BaTeS2O8 (C2/m)
functional: DFT-r2SCAN
atomic volume: 14.8 A^3/atom

orthorhombic rubidium phosphide Rb$_4$P$_3$ (Cmcm, #63)
functional: r2SCAN+rVV10
atomic volume: 32.8 A^3/atom

hexagonal thulium manganese germanide TmMnGe (P$\bar{6}$2m, #189)
functional: DFT-r2SCAN
atomic volume: 19.1 A^3/atom
lab value: volume = 19.01 Å³/atom (diffraction)

monoclinic cesium strontium cobalt fluoride Cs$_2$SrCo$_3$F$_{12}$ (C2/m, #12)
functional: r2SCAN+U
atomic volume: 16.1 A^3/atom

triclinic mercury osmium fluoride Hg$_2$OsF$_8$ (P$\bar{1}$, #2)
functional: DFT-r2SCAN
atomic volume: 14.7 A^3/atom

cubic potassium neptunium hafnium oxide K$_2$NpHfO$_6$ (Fm$\bar{3}$m, #225)
functional: DFT-r2SCAN
atomic volume: 14.3 A^3/atom

triclinic Cu$_2$CrTi$_3$P$_6$O$_{24}$ (P1, #1)
functional: r2SCAN+U
atomic volume: 12.2 A^3/atom

hexagonal intermetallic HoNiIn (P$\bar{6}$2m, #189)
functional: DFT-r2SCAN
atomic volume: 19.6 A^3/atom

monoclinic cerium americium phosphide Ce$_5$AmP$_6$ (C2/m, #12)
functional: r2SCAN+rVV10
atomic volume: 25.2 A^3/atom

Co7Ge (Pmm2)
functional: DFT-r2SCAN
atomic volume: 11.0 A^3/atom

tetragonal intermetallic MoNi$_{14}$Al (P4/mmm, #123)
functional: DFT-r2SCAN
atomic volume: 10.9 A^3/atom

trigonal Ba$_3$Se$_2$S (P$\bar{3}$m1, #164)
functional: r2SCAN+rVV10
atomic volume: 34.9 A^3/atom

NaBiCu2F8 (I422)
functional: DFT-r2SCAN
atomic volume: 12.8 A^3/atom

hexagonal intermetallic ScAgGa (P6$_3$/mmc, #194)
functional: DFT-r2SCAN
atomic volume: 18.4 A^3/atom

Yb(OH)2Cl (P21/m)
functional: r2SCAN+rVV10
atomic volume: 11.3 A^3/atom
lab value: volume = 11.44 Å³/atom (141 K, diffraction)

orthorhombic intermetallic Y$_2$Au$_3$Al (Fmmm, #69)
functional: DFT-r2SCAN
atomic volume: 21.2 A^3/atom